{"compound": "CaMg4Ta", "space_group": "No. 187", "method": "MACE-MPA-0 (machine-learned potential)", "cell volume per atom [A^3/atom]": 24}
{"compound": "La3NbO7", "space_group": "Cmcm", "system": "+2.4% uniaxial strain along [100]", "experimental value": "unstrained La3NbO7 (Cmcm): volume = 15.01 Å³/atom (diffraction)", "method": "PET-MAD-S 1.6 (machine-learned potential)", "cell volume per atom [A^3/atom]": 15}
{"compound": "Co2GaSn", "space_group": "No. 123", "system": "P = 6 GPa", "method": "DFT-PBE", "cell volume per atom [A^3/atom]": 13}
{"compound": "ordered Mg0.8Hg0.2O", "space_group": "No. 166", "method": "MACE-MPA-0 (machine-learned potential)", "cell volume per atom [A^3/atom]": 11}
{"compound": "Ba2TiPbO6", "space_group": "No. 38", "system": "-0.75% (001) biaxial strain", "method": "MACE-MPA-0 (machine-learned potential)", "cell volume per atom [A^3/atom]": 15}
{"compound": "HfCoVSi2", "space_group": "I-4m2", "method": "DFT-PBEsol", "cell volume per atom [A^3/atom]": 14}
{"compound": "trigermanium tetranitride", "space_group": "No. 159", "method": "DFT-PBEsol", "cell volume per atom [A^3/atom]": 12}
{"compound": "ordered Mg0.2Zn0.8S", "space_group": "No. 160", "system": "+1.5% (0001) biaxial strain", "method": "DFT-PBE", "cell volume per atom [A^3/atom]": 21}
{"compound": "ordered Cd0.25Zn0.75O", "space_group": "No. 8", "system": "+1.2% (001) biaxial strain", "method": "DFT-PBEsol", "cell volume per atom [A^3/atom]": 13}
{"compound": "Os", "space_group": "P63/mmc", "system": "at 2.5 GPa", "experimental value": "Os (P63/mmc) at ambient pressure: volume = 13.99 Å³/atom (diffraction)", "method": "DFT (LDA)", "cell volume per atom [A^3/atom]": 14}
{"compound": "4H-SiC", "space_group": "P63mc", "experimental value": "SiC (24-layer polytype, R3m): volume = 10.37 Å³/atom (diffraction)", "method": "DFT (LDA)", "cell volume per atom [A^3/atom]": 10}
{"compound": "BaFe2ZrO6", "space_group": "No. 123", "method": "MS2", "remark": "doubtful", "cell volume per atom [A^3/atom]": 11}
{"compound": "In3Ga2AlP6", "space_group": "No. 156", "system": "-1.2% (0001) biaxial strain", "method": "DFT-PBEsol", "cell volume per atom [A^3/atom]": 22}
{"compound": "rock-salt YN", "space_group": "Fm-3m", "experimental value": "volume = 14.50 Å³/atom (diffraction)", "method": "PET-OMat-S (machine-learned potential)", "cell volume per atom [A^3/atom]": 15}
{"compound": "GeCPb6", "space_group": "No. 8", "method": "DFT-r2SCAN", "cell volume per atom [A^3/atom]": 29}
{"compound": "kesterite copper zinc tin selenide", "system": "P = 2 GPa", "experimental value": "Cu2ZnSnSe4 (I-42m) at ambient pressure: volume = 22.93 Å³/atom (diffraction)", "method": "DFT-PBE", "cell volume per atom [A^3/atom]": 23}
{"compound": "CaCdBr4", "space_group": "No. 12", "method": "PET-OMat-S+D3(BJ) (machine-learned potential)", "cell volume per atom [A^3/atom]": 31}
{"compound": "KAgN2O4", "space_group": "No. 8", "method": "DFT-PBE", "cell volume per atom [A^3/atom]": 19}
{"compound": "clausthalite (lead monoselenide)", "experimental value": "volume = 28.45 Å³/atom (120 K, diffraction)", "method": "DFT (LDA)", "cell volume per atom [A^3/atom]": 28}
{"compound": "TiGeSi", "space_group": "No. 22", "system": "uniaxially strained by -3% along [100]", "method": "DFT-PBEsol", "cell volume per atom [A^3/atom]": 14}
{"compound": "TaCoNiSi2", "space_group": "I-4m2", "method": "DFT-PBE", "cell volume per atom [A^3/atom]": 13}
{"compound": "Ga4P2AsSb", "space_group": "R3m", "method": "PBEsol+D3", "cell volume per atom [A^3/atom]": 23}
{"compound": "AlB3N2As2", "space_group": "No. 25", "method": "DFT (LDA)", "cell volume per atom [A^3/atom]": 13}
{"compound": "Cu2IrGa", "space_group": "No. 225", "system": "P = 10 GPa", "method": "DFT-PBEsol", "cell volume per atom [A^3/atom]": 12}
{"compound": "InBNSb", "space_group": "No. 156", "method": "DFT-PBEsol", "cell volume per atom [A^3/atom]": 17}
{"compound": "ZrTiMo4N6", "space_group": "No. 164", "system": "+0.75% (0001) biaxial strain", "method": "PET-OMAD-S (machine-learned potential)", "cell volume per atom [A^3/atom]": 10}
{"compound": "W2VGe2Si4", "space_group": "No. 12", "method": "DFT-r2SCAN", "cell volume per atom [A^3/atom]": 14}
{"compound": "LiRhPtBi", "space_group": "No. 216", "system": "P = 6 GPa", "method": "PET-OMat-S (machine-learned potential)", "cell volume per atom [A^3/atom]": 16}
{"compound": "TiNb4C2N3", "space_group": "R-3m", "method": "DFT-PBE", "cell volume per atom [A^3/atom]": 11}
{"compound": "Zn5Sn7", "space_group": "No. 107", "method": "DFT-PBE", "cell volume per atom [A^3/atom]": 24}
{"compound": "C54-titanium disilicide", "system": "P = 4.5 GPa", "experimental value": "TiSi2 (Fddd) at ambient pressure: volume = 14.14 Å³/atom (diffraction)", "method": "PW91", "cell volume per atom [A^3/atom]": 14}
{"compound": "MnPtNi6", "space_group": "No. 123", "method": "DFT-PBE", "cell volume per atom [A^3/atom]": 12}